Simulation summary

Al3GaPAs2Sb in Cm; DFT (PBE); hole eff. mass (directional harmonic avg.): 0.179 m₀; Voigt–Reuss–Hill shear modulus: 37.98 GPa; E_VRH: 94.96 GPa; max. Γ phonon freq. (computed cell): 374.4 cm⁻¹; Ga₄PAs₂Sb–Al₄PAs₂Sb mixing energy (P4̄2m endmembers as reference): 2.111 meV atom⁻¹; isotropic Poisson ratio (VRH): 0.250
monoclinic ordered In₀.₂₅Ga₀.₇₅P₀.₅As₀.₅ in No. 6; DFT (PBEsol); ρ: 4.918 g/cc; average nearest-neighbour interatomic distance: 2.397 Å; cell length a: 6.574 Å; lattice parameter b: 3.988 Å; cell parameter along the c axis: 6.901 Å; conventional-cell β: 90.10 °
tetragonal LuSi₂TaO₈ in No. 82; HSE06@PBE; calculated largest gap near E_F: 5.357 eV; calculated E_LUMO − E_HOMO: 5.357 eV
HfSe2, Bi substituting for Hf in a sheet, 1 in 12; DFT (PBEsol); calculated largest gap near E_F: 0.644 eV; calculated E_LUMO − E_HOMO: 0.000 eV
ZnTe in F-43m, (110) surface, 4.2 Å film; DFT-LDA; ionization potential (IP): 5.5 eV [expt.: ionisation energy = 5.76 eV ((110) face)]
Pb6S5Se in P-3m1, (10-10) surface, 3.6 Å film; DFT (PBEsol); average nearest-neighbour interatomic distance: 2.632 Å; distance between the top and bottom atomic planes of the slab: 3.078 Å; shortest interatomic distance: 2.525 Å
cubic ordered BeSe₀.₂₅S₀.₇₅ in No. 215; DFT (PBE); average ε_∞: 5.445; static refractive index n(0) averaged over directions: 2.333; birefringence Δn (n_e − n_o): 0.000
orthorhombic CoPtRhCuAl₈ in No. 65; DFT (PBE); cell volume per atom: 17 Å³/atom
monoclinic Pb₃Sn₃S₃Te₂Se in No. 8; SevenNet-0 (machine-learned potential); enthalpy of formation: -0.4 eV/atom
cubic manganese in No. 225; DFT (PBE) (remark: doubtful); cell length a: 3.508 Å; ρ: 8.451 g/cc; average nearest-neighbour interatomic distance: 2.481 Å; shortest interatomic distance: 2.481 Å [expt.: Mn (α, I-43m): density = 7.47 g/cm³ (293 K)]
monoclinic SnSi₅Ge₅C in No. 6, neutral interstitial Ge, 24-atom cell, from the pure elements; DFT (PBE) (remark: doubtful: it includes the strain energy of another functional's geometry); formation energy: 1.3 eV
W2S3Se in P3m1; LAK; calculated bandgap energy: 1.0 eV
Sn7ZnO8 in Cm; PBE+D3(BJ); cell length a: 12.14 Å; lattice parameter b: 7.709 Å; cell parameter along the c axis: 6.071 Å; ρ: 6.125 g/cc; average nearest-neighbour interatomic distance: 2.164 Å; conventional-cell β: 102.1 °
orthorhombic HfTeO₅ in No. 62; SevenNet-l3i5 (machine-learned potential); max. Γ phonon freq. (computed cell): 954.5 cm⁻¹
rhombohedral Li₉PN₂ in No. 166; optB88-vdW; hole eff. mass (directional harmonic avg.): 1.119 m₀
Sb4Se5S, sheet; HSEsol; ionization potential (IP): 6.1 eV
trigonal Sr₃Cd₂InAl₆Sb₃ in No. 157; PET-OMAD-S (machine-learned potential); B_0: 41 GPa
tetragonal KCu₄Se₃ in No. 123, substitutional Ba impurity at the K site, 1 in 4; optB88-vdW; density of states within about 0.4 eV of the Fermi energy: 0.381 states/eV per atom
orthorhombic CoPtAl₂(010) surface in No. 26, 10.3 Å film; DFT-LDA (remark: doubtful: it includes the strain energy of another functional's geometry); surface energy: 2.3 J/m²
Ta5VC6 in C2/m, (100) surface, 13.2 Å film; r2SCAN meta-GGA (remark: doubtful: it includes the strain energy of another functional's geometry); surface energy: 1.3 J/m²
rhombohedral Cd₃In in No. 166; MACE-MPA-0 (machine-learned potential) (remark: doubtful: it relaxed to a cell whose proportions differ from the given one's by over 8%); enthalpy of formation: 0.0 eV/atom
tetragonal ordered Mg₀.₅Zn₀.₅Te in No. 115, substitutional Cd impurity at the Zn site, 1 in 8; DFT (PBE) (remark: doubtful: it includes the strain energy of another functional's geometry); ΔE_sub: 0.0 eV
B2 LaZn, substitutional Sr impurity at the La site, 1 in 16; DFT (PBE); density of states within about 0.4 eV of the Fermi energy: 0.978 states/eV per atom
t-zirconia, substitutional F impurity at the O site, 1 in 16; DFT (PBEsol); cell length a: 3.607 Å; cell parameter along the c axis: 5.141 Å; average distance from the dopant site to its 2 nearest neighbors: 2.168 Å; ΔV/V (per-atom volumes): 0.436 %
rhombohedral Fe₂Co in No. 155, neutral Co vacancy, 24-atom cell; DFT (PBEsol) (remark: doubtful); density of states within about 0.4 eV of the Fermi energy: 1.451 states/eV per atom; spin polarisation of the electronic states near the Fermi level: 4.83 %; total spin magnetic moment of the cell: 4.658 μB; largest single-site spin moment (m_max): 1.349 μB
trigonal Al₃NPAs(112̄0) surface in No. 156, 7.3 Å film; DFT-LDA; ionization potential (IP): 5.5 eV
cubic YSn₃(111) surface in No. 221, 8.0 Å film; RPBE; work function φ: 3.8 eV
monoclinic BiSbTe₃ in No. 10; PET-MAD-S 1.6+D3(BJ) (machine-learned potential); cell volume per atom: 34 Å³/atom
In₃Ga₃S₃Te₂Se, nanosheet; DFT-LDA (remark: doubtful: it includes the strain energy of another functional's geometry); enthalpy of formation: -0.5 eV/atom
CdHg3Te4 in P-43m; PBE+D3 (remark: doubtful); Voigt–Reuss–Hill shear modulus: 9.20 GPa; E_VRH: 25.60 GPa; isotropic Poisson ratio (VRH): 0.391; aggregate compressional wave velocity V_P: 2.684 km s⁻¹; v_t (polycrystal): 1.135 km s⁻¹; θ_D from elastic constants: 116.2 K
GaAl3O6 in R3, Zn substituting for Al (site 1 of 3), 1 in 12; DFT (PBEsol); total spin magnetic moment of the cell: 0.999 μB; largest single-site spin moment (m_max): 0.116 μB
rhombohedral In₃Te₄ in No. 166, neutral interstitial Te, 28-atom cell, Te-rich; PET-OMAD-S (machine-learned potential) (remark: doubtful: it includes the strain energy of another functional's geometry); formation energy: 1.4 eV